Computed values

Compound, Space group, System, Method, Remark, Computed band-gap energy [eV], measured
Ba₂CdO₃, #71, -, HSE06 hybrid DFT, -, 3.1, -
thortveitite-type Sc2Ge2O7, C2/m, -, PBE0, -, 7.1, -
Al₃P₂As, #119, +1% biaxial strain in the (110) plane, DFT-LDA, -, 1.2, -
Cs₂HfCl₄Br₂, #12, +3% biaxial strain in the (100) plane, AM05, -, 3.7, -
YSc₂GaN₄, #65, -2.4% biaxial strain in the (001) plane, mTASK, -, 1.3, -
RbCa₂Cl₅, #71, at 6 GPa, DFT-LDA, -, 4.2, -
Mo₄PdSi₅, #123, -, r2SCAN meta-GGA, -, 0.0, -
rhombohedral double perovskite Ba₂BiTaO₆, -, -, HISS, "doubtful: the cells may differ in a second way, such as a distortion that only some of them made, so their differences needn't come from the stated change", 4.1, "Ba2BiTaO6 (R-3): band gap 3.2 eV (film, 40 nm, optical absorption)"
MgCdZnO₃, #44, -, rev-vdW-DF2, -, 0.8, -
In₂SnBi₂, #12, "+1% biaxial strain in the (100) plane, other dimensions held", r2SCAN meta-GGA, -, 0.0, -
MgIn2Te4, P-42m, -, DFT (PBEsol), -, 0.8, -
SiAsH, #160, -, r²SCAN+D3(BJ), -, 2.3, -
RuAl₂, #70, -0.5% biaxial strain in the (100) plane, rMGGAC, -, 0.5, "unstrained RuAl2 (Fddd): band gap 0.3 eV (polycrystal, 95% dense, Arrhenius fit of resistivity above 500 K)"
LiPd2Si, Fm-3m, -, r2SCAN meta-GGA, -, 0.0, -
LaCuO₂, #51, -, DFT-LDA, -, 0.3, -
ZnRuGa, #63, -, DFT-LDA, -, 0.0, -
WMo₂STe₄Se, #8, -, DD-r²SCANH, -, 1.3, -
Sn₃O₄, #14, -, vdW-DF3-opt1, -, 1.9, "Sn3O4 (P21/c): band gap 2.61 eV (nanostructure, diffuse reflectance)"
FeCoNi₂, #123, -2% biaxial strain in the (001) plane, OFR2, -, 0.0, -
PbCdSn₂Sb₄, #82, -0.8% biaxial strain in the (001) plane, DFT (PBEsol), -, 0.0, -
open-framework Si (Si24), -, +0.8% uniaxial strain along [010], rSCAN, -, 0.7, "unstrained Si (Cmcm): band gap 1.29 eV (powder, optical absorption edge)"
MgCd₃S₂Se₂, #160, at 3 GPa, HISS, -, 2.3, -
ordered CrTe₁.₅Se₀.₅, #4, -, DFT (PBEsol), -, 0.0, -
V₂Ru₃Ir₃, #187, -, DFT-LDA, -, 0.0, -
RbNaLi₂Se₂, #99, -, DFT (PBEsol), -, 1.9, -
Cd4SSe2Te, P-4m2, at 2 GPa, HSE06 hybrid DFT, -, 1.4, -
Ag₂BiAsO₆, #5, +1.2% uniaxial strain along [100], r2SCAN meta-GGA, -, 0.0, -
MgHgZn₂Se₄, #115, -, HSE06 hybrid DFT, -, 1.7, -
RbMoTeO₆, #149, +1% uniaxial strain along [0001], HSE06 hybrid DFT, -, 0.0, -
RbKAgAs, P21/m, -, r2SCAN meta-GGA, -, 1.5, -
VRuCoSi₃, #160, at 3 GPa, HSE06 hybrid DFT, -, 0.0, -
Mg₂Zn₃Se₄Te, #160, -, HSE06 hybrid DFT, -, 1.5, -